First-principles data

* FeCoPd₄Ni₁₀ (space group C2/m, monoclinic): r²SCAN density of states within about 0.4 eV of the Fermi level 0.980 states/eV per atom, spin polarisation near the Fermi level -66.65 %, largest spin moment on one atom 3.118 μB
* SrSnCuSe3 (space group P21/m): GGA-PBEsol (remark: doubtful: the average over energy may be far from the value at the Fermi level itself, and can even change the other way) density of states within about 0.4 eV of the Fermi level 0.434 states/eV per atom
* CaTaNbRu₃ (space group I4/mmm, tetragonal): GGA-PBEsol density of states within about 0.4 eV of the Fermi level 0.587 states/eV per atom
* URh₂Ge₂ (space group I4/mmm, tetragonal), [100] axis strained uniaxially by +2.4%: HSE density of states within about 0.4 eV of the Fermi level 0.331 states/eV per atom, largest spin moment on one atom 2.372 μB
* Ba6Bi3N2 (space group I4/mmm), +2% uniaxial strain along [110]: HISS (remark: doubtful: it relaxed to a cell whose proportions differ from the given one's by over 8%) density of states within about 0.4 eV of the Fermi level 0.453 states/eV per atom, energy relative to the unstrained cell 1.956 meV/atom, uniaxial stress, positive in tension 0.890 GPa
* PuO (space group R-3m): PBEsol+SOC (remark: doubtful) density of states within about 0.4 eV of the Fermi level 1.598 states/eV per atom
* CoCu₄Al₇ (space group Cmm2, orthorhombic): DFT-LDA density of states within about 0.4 eV of the Fermi level 0.403 states/eV per atom
* UVC₂ (space group Pnma, orthorhombic), [001] axis strained uniaxially by +0.75%: HSE density of states within about 0.4 eV of the Fermi level 0.549 states/eV per atom
* TiAl2 (space group I41/amd), +1% biaxial strain in the (001) plane: r²SCAN density of states within about 0.4 eV of the Fermi level 0.418 states/eV per atom, energy relative to the unstrained cell 2.386 meV/atom, mean in-plane stress, positive in tension 2.418 GPa
* Al4NP2Sb (space group Amm2), Pm order with 62% unlike pairs: HSE density of states within about 0.4 eV of the Fermi level 0.094 states/eV per atom
* Fe₃PtNi₁₂ (space group P4/mmm, tetragonal): r2SCAN+rVV10 density of states within about 0.4 eV of the Fermi level 0.759 states/eV per atom, spin polarisation near the Fermi level -59.04 %, largest spin moment on one atom 3.205 μB
* Nb11Cr (space group Cmmm): r²SCAN density of states within about 0.4 eV of the Fermi level 1.309 states/eV per atom, shear modulus (Hill average) 19.93 GPa, Young's modulus (Hill average) 57.63 GPa, Poisson's ratio (Hill average) 0.446, longitudinal speed of sound in a polycrystal 4.906 km/s, transverse speed of sound in a polycrystal 1.530 km/s
* ZrNbMo₂S₈ (space group P6̄m2, hexagonal): vdW-DF3-opt1 density of states within about 0.4 eV of the Fermi level 0.322 states/eV per atom
* ordered Sn₀.₃₇₅Si₀.₆₂₅C (space group P3m1, trigonal), at 1.5 gigapascals: HSE density of states within about 0.4 eV of the Fermi level 0.134 states/eV per atom
* UIrSi (space group Pnma, orthorhombic): EV93 density of states within about 0.4 eV of the Fermi level 1.484 states/eV per atom, spin polarisation near the Fermi level 49.98 %, largest spin moment on one atom 1.388 μB
* Sc₃IrZn₂ (space group P4/mmm, tetragonal): GGA-PBEsol density of states within about 0.4 eV of the Fermi level 0.669 states/eV per atom
* manganese monogermanide (space group P6/mmm, hexagonal), magnetic moments reversed on every other (0001) plane: r2SCAN+rVV10 density of states within about 0.4 eV of the Fermi level 0.548 states/eV per atom, largest spin moment on one atom 2.397 μB, energy relative to the ferromagnetic start 44.31 meV per Mn atom; vs lab value: MnGe (B20, P213): ordered moment = 1.81 μB (for Mn, neutron powder diffraction)
* Mn₂PtAl₃ (space group Pmmm, orthorhombic), ↑↑↓↓: r²SCAN (remark: doubtful: it relaxed to a cell whose proportions differ from the given one's by over 8%) density of states within about 0.4 eV of the Fermi level 0.484 states/eV per atom, largest spin moment on one atom 3.011 μB
* TaNb2MoCo8 (space group P3m1), at 2.5 GPa: HISS (remark: doubtful: the cell isn't fully relaxed) density of states within about 0.4 eV of the Fermi level 0.405 states/eV per atom, spin polarisation near the Fermi level 0.28 %, largest spin moment on one atom 2.175 μB
* MoIr (space group Pnma), -3% uniaxial strain along [001], other dimensions held: r²SCAN density of states within about 0.4 eV of the Fermi level 0.717 states/eV per atom, energy relative to the unstrained cell 25.36 meV/atom, uniaxial stress, positive in tension -18.45 GPa
* Zr₃As₄ (space group I4̄3d, cubic), [001] axis strained uniaxially by -0.8%: HSE density of states within about 0.4 eV of the Fermi level 0.142 states/eV per atom
* Hf₃V₄N₇ (space group C2/m, monoclinic), fixed Hf₃Nb₄N₇ cell: DFT-LDA density of states within about 0.4 eV of the Fermi level 0.329 states/eV per atom
* CrGaBr2F (space group P4/mmm), no spin: GGA-PBEsol density of states within about 0.4 eV of the Fermi level 1.388 states/eV per atom, energy relative to the ferromagnetic start 1913 meV per Cr atom
* WSeTe (space group P-1), C2/m order: r2SCAN+D3(BJ) density of states within about 0.4 eV of the Fermi level 0.237 states/eV per atom